{"formula": "PdCo₅", "sg": "P-3m1, No. 164", "case": "pressurized to 15 GPa", "xc": "PBEsol", "V/N [Å³/atom]": 10.6}
{"formula": "Pb4ZnS5", "sg": "I-4m2", "xc": "SevenNet-0 (machine-learned potential)", "V/N [Å³/atom]": 32.1}
{"formula": "CdPb₃Se₄", "sg": "C2/m, No. 12", "case": "ε_biax = -1.5% in the (010) plane", "xc": "PBEsol", "V/N [Å³/atom]": 26.4}
{"formula": "Ba₂TeO", "sg": "P4/mmm, No. 123", "xc": "PET-MAD-S 1.6 (machine-learned potential)", "V/N [Å³/atom]": 34.7, "experiment": "Ba2TeO (P4/nmm): volume = 31.49 Å³/atom (200 K, diffraction)"}